C18H14F4I2N4 (C2/m): calculated and measured properties

### Volume
| source | value | notes |
|---|---|---|
| r²SCAN+rVV10 | 10.65 Å³/atom | calculated |
| lab | 11.67 Å³/atom | 296 K, diffraction |